Calculated properties

Compound & Space group & Case & measured & Theory & Remark & Magnetic moment per atom [μB per atom] \\
\hline
Ca2Co3Au & No. 166 & - & - & r2SCAN+rVV10 & - & 0.7 \\
MnS & No. 36 & on the lattice of MnSe & - & hybrid DFT (HSE06) & - & 0.0 \\
Ni3AgN & No. 221 & +1.5% biaxial strain in the (001) plane & - & DFT (r2SCAN) & - & 0.2 \\
CaNi4O8 & No. 166 & -1.5% uniaxial strain along [0001] & - & DFT (r2SCAN) & - & 0.2 \\
VRuPdAu & No. 47 & - & - & DFT (LDA) & - & 0.1 \\
ScFe & No. 221 & - & - & MS0 & - & 0.0 \\
CuV2O6 & No. 2 & - & - & rev-vdW-DF2+U & - & 0.1 \\
CrAg5 & No. 65 & - & - & WC & - & 0.0 \\
Ba2TiMnO6 & No. 225 & - & - & WC & not the ground state & 0.3 \\
Nb2VCu & Ama2 & - & - & DFT (PBEsol) & - & 0.2 \\
CoCu5 & No. 123 & +0.75% uniaxial strain along [001] & - & TASK & - & 0.3 \\
Mn4Pd4Ge & I4/mmm & on the lattice of Ag4Pd4Ge & - & r2SCAN+rVV10 & - & 1.9 \\
AcCuF6 & No. 12 & at 5 GPa & - & DFT (r2SCAN) & - & 0.0 \\
Ca2NiN2 & I4/mmm & - & - & optB88-vdW & - & 0.0 \\
Zn3CoN & No. 123 & - & - & HSE12s & - & 0.4 \\
CrPbS2 & No. 166 & - & - & DFT (r2SCAN) & - & 0.7 \\
TiRuAl2 & No. 225 & on the lattice of TiAgAl2 & - & DFT (r2SCAN) & - & 0.2 \\
LaCo2As2 & No. 69 & - & LaCo2As2 (I4/mmm): saturation moment per atom 0.2 μB (single crystal, 2 K, magnetization against field) & DFT (r2SCAN) & - & 0.4 \\
BaCuCrAs2 & No. 119 & - & - & r2SCAN+rVV10 & - & 0.6 \\
Ti2PdFeZn2In2 & No. 115 & - & - & r2SCAN+rVV10 & doubtful & 0.1 \\
Rb2RuBr6 & No. 225 & - & - & DFT (LDA) & - & 0.2 \\
MnGa & No. 63 & - & - & hybrid DFT (HSE06) & - & 1.9 \\
MnFePt2Ni4 & C222 & - & - & r2SCAN+rVV10 & - & 1.3 \\
Fe3Zn & No. 166 & - & - & DFT (LDA) & - & 1.7 \\